Formula, Space group, System, Method, Remark, Result, experiment
Ac3Si, "P63/mmc, No. 194", -, PBEsol, -, ΔEf -0.11 eV/atom, -
HfZrGeSiO8, I-4, -, PBE, -, ΔEf -2.79 eV/atom, -
ferroelectric orthorhombic HfO2, -, "biaxially strained by +3% in the (001) plane, cell otherwise fixed", SCAN, -, effective mass of electrons 1.83 m₀, -
In, R-3m, -, PET-OMat-S (machine-learned potential), doubtful, maximum zone-centre vibrational frequency of the computational cell 100.3 cm⁻¹, -
tetragonal PbTiO3, P4mm, +1.6% uniaxial strain along [110], PBEsol, -, V/N 12.5 A^3/atom, "unstrained PbTiO3 (P4mm): volume 12.67 Å³/atom (158 K, diffraction)"
Mo4S4SeTe3, P3m1, -1% biaxial strain in the (0001) plane, rev-vdW-DF2, -, computed E_gap 0.00 eV, -
NbMo2S3Se3, "P3m1, No. 156", -, GFN1-xTB (tight binding), doubtful: it relaxed to a cell whose proportions differ from the given one's by over 8%, minimum optical phonon frequency ω_min at the Γ point (imaginary modes negative) 14.95 cm⁻¹, -
zinc-blende Si0.5Ge0.5, -, biaxially strained by +1.2% in the (110) plane, Tersoff (force field), without LO-TO splitting, highest phonon wavenumber at q = 0 (without LO–TO splitting) 442 cm⁻¹, "Si0.5Ge0.5 (diamond-type random alloy, Fd-3m): highest zone-centre phonon 490 cm⁻¹ (film, 300 K, Raman scattering)"
BiSb3S2Te4, "R3m, No. 160", biaxially strained by +1.2% in the (001) plane, HSE06, doubtful: the gap is so narrow that the bands may be crossed or inverted, computed E_gap 0.03 eV, -
AgRu, "P-6m2, No. 187", -, AM05, -, electronic density of states near the Fermi level (within about 0.2 eV) 1.412 states/eV per atom; avg. Fermi velocity vF 3.439 10⁵ m/s; largest on-site spin moment 0.000 Bohr magnetons, -
Nb3V2CN4, "R-3m, No. 166", -, PET-OMat-S (machine-learned potential), -, ΔEf -0.83 eV/atom, -
In2GaAlO6, "P-6m2, No. 187", uniaxial [0001] strain of +2.25%, PBEsol, -, cell length a 3.272 angstrom; c 12.25 angstrom; calculated density 6.173 g/cm³; average distance from each atom to its closest neighbor 1.976 angstrom; shortest Al–neighbor distance in the first coordination shell 1.889 angstrom; longest Al–neighbour distance in the first coordination sphere 1.905 angstrom, -
ZnZrF6, "Fm-3m, No. 225", -, PBE, -, calculated density 3.319 g/cm³; average distance from each atom to its closest neighbor 2.027 angstrom; cell length a 8.151 angstrom; average nearest-neighbor distance at the 6-coordinate Zn site 2.052 angstrom, -
Al5N3P2, "R-3m, No. 166", -, PET-OMat-S (machine-learned potential), -, ΔEf -0.60 eV/atom, -
inverse perovskite Ba3PbO, -, -, SevenNet-l3i5 (machine-learned potential), -, ΔEf -1.40 eV/atom, -
zinc-blende AlAs, "F-43m, No. 216", under 4 GPa pressure, PBE+D4, -, V/N 21.7 A^3/atom, AlAs (F-43m) at ambient pressure: volume 22.67 Å³/atom (diffraction)
MgPb2TeO6, "Fm-3m, No. 225", biaxially strained by +0.75% in the (001) plane, PET-OMAD-S (machine-learned potential), -, strain energy 1.060 meV atom⁻¹; mean in-plane stress σ∥ (positive = tensile) 1.701 GPa, -
LaPtSb, P-6m2, -, PBE, -, computed E_gap 0.00 eV, -
C15 ZrV2, "Fd-3m, No. 227", -, PET-OMat-S (machine-learned potential), -, V/N 16.5 A^3/atom, volume 17.01 Å³/atom (diffraction)
CoCu, "P-6m2, No. 187", -, PBE+SOC, -, electronic density of states near the Fermi level (within about 0.2 eV) 1.011 states/eV per atom; avg. Fermi velocity vF 2.903 10⁵ m/s; largest on-site spin moment 1.611 Bohr magnetons, -
Co4Pd3Ni, "Amm2, No. 38", "biaxially strained by -3% in the (001) plane, cell otherwise fixed", EAM (force field), -, strain energy 29.47 meV atom⁻¹; mean in-plane stress σ∥ (positive = tensile) -13.45 GPa, -
Mg2HgSeTe2, I-4m2, "+3.6% biaxial strain in the (001) plane, other dimensions held", PBEsol, -, strain energy 21.33 meV atom⁻¹; mean in-plane stress σ∥ (positive = tensile) 2.849 GPa, -
TaTi3Ge4Si4, "C2, No. 5", -, SCAN, -, electronic density of states near the Fermi level (within about 0.4 eV) 0.292 states/eV per atom, -
SnCd4STe4, R3m, -, rev-vdW-DF2, -, V/N 27.2 A^3/atom, -
B32 LiIn, -, -, r2SCAN, doubtful, minimum optical phonon frequency ω_min at the Γ point (imaginary modes negative) 134.0 cm⁻¹, -
RbNaBi2F8, "P2/m, No. 10", -, PBEsol, -, mean electronic dielectric constant ε∞ 2.735, -
Al2GaP2As, P3m1, +1.5% biaxial strain in the (10-10) plane, PBE, -, V/N 22.2 A^3/atom, -
ordered CdS0.8Se0.2, "R3m, No. 160", -, PBE, -, V/N 27.1 A^3/atom, -
TiSbSe2Te2, "Pm, No. 6", -, MACE-MPA-0 (machine-learned potential), without LO-TO splitting, highest phonon wavenumber at q = 0 (without LO–TO splitting) 236 cm⁻¹, -
HfSnS4, -, sheet, r2SCAN, -, conduction band minimum below the vacuum level 6.21 eV, -
AuGa2, Fm-3m, -, PBE+D3, -, V/N 19.1 A^3/atom, volume 18.57 Å³/atom (diffraction)
Sr2ScNbO6, "Pmm2, No. 25", cell parameters taken from Ba2ScNbO6, PBEsol, without LO-TO splitting, highest phonon wavenumber at q = 0 (without LO–TO splitting) 730 cm⁻¹, -